Calculations on RuCoNiSi₆ in P3m1, #156 with DFT-PBE yield a volume of 13.8 Å³ per atom.
With PBE+D3(BJ), we obtain for TiReSe4 in P-6m2 (at 0.5 GPa) a volume of 20.1 Å³ per atom.
Calculations on SrCoV₃O₈ in R-3m, #166 with PBE+U yield a volume of 14.3 Å³ per atom.
With r²SCAN+rVV10, we obtain for WSeTe in P-6m2, #187 a volume of 23.1 Å³ per atom.
With DFT-PBE, we obtain for Pd₃AgCu₂Sn₂ in Pm, #6 (+0.8% biaxial strain in the (001) plane) a volume of 16.5 Å³ per atom.
With DFT-PBE, we obtain for Ag2BiSb in P-6m2 a volume of 25.3 Å³ per atom.
Calculations on MnCoNi₂ in C2/m, #12 with MEAM (force field) yield a volume of 11.3 Å³ per atom.
Calculations on LaYGa₂O₆ in P4/mmm, #123 (at 2 GPa) with DFT-PBEsol yield a volume of 11.1 Å³ per atom.
With DFT-PBE, we obtain for cesium titanium trichloride in P6₃/mmc, #194 a volume of 28.6 Å³ per atom.
Calculations on germanium difluoride in P4₁2₁2, #92 with PET-OMAD-S (machine-learned potential) yield a volume of 16.4 Å³ per atom. Experiment gives GeF2 (P212121) a volume of 16.73 Å³/atom (diffraction).
Calculations on Ga₅P₂As₂Sb in I-4m2, #119 (+2.4% biaxial strain in the (001) plane) with DFT-PBEsol yield a volume of 23.2 Å³ per atom.
With SevenNet-0 (machine-learned potential), we obtain for Ge₂SnTiO₆ in P4/mmm, #123 a volume of 12.5 Å³ per atom.
Calculations on Ba₂ZrTiO₆ in Fm-3m, #225 with DFT-PBE yield a volume of 14.0 Å³ per atom.
Calculations on Co₂Al₅ in P6₃/mmc, #194 (+0.8% biaxial strain in the (0001) plane) with DFT-PBEsol yield a volume of 13.6 Å³ per atom. When unstrained Co2Al5 (P63/mmc) is measured, the volume is 13.67 Å³/atom (diffraction).
Calculations on Ti₃Mo₃Al₂C₄ in P3m1, #156 (at 2.5 GPa) with DFT-r2SCAN yield a volume of 12.2 Å³ per atom.
Calculations on TaNbVN₃ in Pm, #6 (-1.2% biaxial strain in the (100) plane) with MACE-MPA-0 (machine-learned potential) yield a volume of 10.1 Å³ per atom.
Calculations on Ge₂Y₂Te₅ in P-3m1, #164 with DFT (LDA) yield a volume of 29.3 Å³ per atom.
Calculations on Lu3CuS3Te2 in P-62m (-3% biaxial strain in the (10-10) plane) with DFT-PBE yield a volume of 35.4 Å³ per atom.
With DFT-PBE, we obtain for WNiP₈ in P-31c, #163 a volume of 14.8 Å³ per atom.
With DFT-r2SCAN, we obtain for Y₃TiO₆ in P-62m, #189 (+1.5% biaxial strain in the (0001) plane) a volume of 17.4 Å³ per atom.
With PET-OMAD-S (machine-learned potential), we obtain for TaNbW₂ in C2/m, #12 (C2/m order with 44% unlike pairs) a volume of 16.5 Å³ per atom.
Calculations on Pb5Sn5S6Te4 in Cm (-1.2% biaxial strain in the (100) plane) with DFT-PBEsol yield a volume of 27.4 Å³ per atom.
Calculations on CoNiSi in F-43m, #216 with DFT (LDA) yield a volume of 12.0 Å³ per atom.
With DFT-PBEsol, we obtain for Rb₂BaZnF₆ in P4/mmm, #123 a volume of 20.4 Å³ per atom.
Calculations on Ga3Al3NP5 in Cm (+1% uniaxial strain along [010]) with GFN1-xTB (tight binding) yield a volume of 20.5 Å³ per atom.
Calculations on PbMgS₂ in R3m, #160 (at 1.5 GPa) with rev-vdW-DF2 yield a volume of 27.2 Å³ per atom.
Calculations on argutite (germanium dioxide) (-1% biaxial strain in the (100) plane) with DFT-PBEsol yield a volume of 9.4 Å³ per atom. In experiments on unstrained GeO2 (P42/mnm), the volume is 9.20 Å³/atom (diffraction).
With WC, we obtain for PdMg in R-3m, #166 a volume of 16.2 Å³ per atom. When PdMg (Pm-3m) is measured, the volume is 15.19 Å³/atom (diffraction).
With WC, we obtain for β-titanium a volume of 16.7 Å³ per atom. Experiment gives it a volume of 17.68 Å³/atom (298 K, diffraction).
Calculations on YTOS in I4/mmm, #139 (at 12 GPa) with DFT-PBEsol yield a volume of 13.6 Å³ per atom.
Calculations on hexagonal pentatantalum trisilicide (+2% biaxial strain in the (0001) plane) with PET-OMAD-S (machine-learned potential) yield a volume of 16.2 Å³ per atom. When unstrained Ta5Si3 (I4/mcm) is measured, the volume is 15.76 Å³/atom (diffraction).
Calculations on HfVSe4 in P2/m (-0.75% biaxial strain in the (100) plane) with PBE+D3(BJ) yield a volume of 21.2 Å³ per atom.